Within a learned potential, on a structure that the potential relaxed and DFT didn't, Li2IrPd [Pnma] is found to have a volume after relaxation with a machine-learning interatomic potential instead of DFT of 13.21 A^3/atom, a MLIP formation energy (MLIP-relaxed structure, no DFT relaxation) of -0.242 eV/atom and a ΔE_MLIP vs. competing phases (MLIP-relaxed, not DFT-relaxed) of 54 meV per atom.
Within a learned potential, on a structure that the potential relaxed and DFT didn't, Y2TcH4 [#139] is found to have a volume after relaxation with a machine-learning interatomic potential instead of DFT of 12.10 A^3/atom, a MLIP formation energy (MLIP-relaxed structure, no DFT relaxation) of -0.524 eV/atom and a ΔE_MLIP vs. competing phases (MLIP-relaxed, not DFT-relaxed) of 143 meV per atom.
Within a learned potential, on a structure that the potential relaxed and DFT didn't, Na4B2O5 [C2/c] is found to have a volume after relaxation with a machine-learning interatomic potential instead of DFT of 11.13 A^3/atom, a MLIP formation energy (MLIP-relaxed structure, no DFT relaxation) of -2.358 eV/atom and a ΔE_MLIP vs. competing phases (MLIP-relaxed, not DFT-relaxed) of -13 meV per atom.
Within a learned potential, on a structure that the potential relaxed and DFT didn't, KNa2NO3 [#25] is found to have a volume after relaxation with a machine-learning interatomic potential instead of DFT of 15.22 A^3/atom, a MLIP formation energy (MLIP-relaxed structure, no DFT relaxation) of -1.108 eV/atom and a ΔE_MLIP vs. competing phases (MLIP-relaxed, not DFT-relaxed) of 89 meV per atom.
Within a learned potential, on a structure that the potential relaxed and DFT didn't, ScRhH [#123] is found to have a volume after relaxation with a machine-learning interatomic potential instead of DFT of 11.84 A^3/atom, a MLIP formation energy (MLIP-relaxed structure, no DFT relaxation) of -0.755 eV/atom and a ΔE_MLIP vs. competing phases (MLIP-relaxed, not DFT-relaxed) of 41 meV per atom.
Within a learned potential, on a structure that the potential relaxed and DFT didn't, Na4Al3Ge3O12I [#218] is found to have a volume after relaxation with a machine-learning interatomic potential instead of DFT of 16.59 A^3/atom, a MLIP formation energy (MLIP-relaxed structure, no DFT relaxation) of -2.519 eV/atom and a ΔE_MLIP vs. competing phases (MLIP-relaxed, not DFT-relaxed) of -20 meV per atom. Measurements on it find a volume of 16.79 Å³/atom (diffraction).
Pb2TiTeO6 [#107] was studied in a learned potential, on a structure that the potential relaxed and DFT didn't, where its volume after relaxation with a machine-learning interatomic potential instead of DFT equals 14.67 A^3/atom, its MLIP formation energy (MLIP-relaxed structure, no DFT relaxation) equals -1.712 eV/atom and its ΔE_MLIP vs. competing phases (MLIP-relaxed, not DFT-relaxed) equals 125 meV per atom.
Sc2Hf3Si3 [P63/mcm] was studied in a learned potential, on a structure that the potential relaxed and DFT didn't, where its volume after relaxation with a machine-learning interatomic potential instead of DFT equals 18.35 A^3/atom, its MLIP formation energy (MLIP-relaxed structure, no DFT relaxation) equals -0.778 eV/atom and its ΔE_MLIP vs. competing phases (MLIP-relaxed, not DFT-relaxed) equals 24 meV per atom.